Simulation summary

compound	symmetry	system	experiment	theory	mean atomic volume [A^3/atom]
indium antimonide InSb	Cmcm	-0.5% equibiaxial strain in (010)	unstrained InSb (F-43m): volume = 33.98 Å³/atom (diffraction)	PET-MAD-S 1.6 (machine-learned potential)	28
Fe3B2	P4/mbm	at 3 GPa	-	PBEsol	8
Ca2Cu3PdGe2P2	C2	-	-	PBEsol	16
Ta-Co-Pd compound TaCo₂Pd	Pmmn	-	-	r2SCAN	13
Be6CdHgS8	F-43m	-	-	r2SCAN	17
Y-Au-Zn compound Y₄AuZn	P4/mmm	-1.2% equibiaxial strain in (001)	-	MACE-MPA-0 (machine-learned potential)	27
ordered Ga₀.₅Al₀.₅Se	P6̄m2	-	-	rev-vdW-DF2	25
Ti₂SiMoC₄	C2/m	-	-	PBEsol	10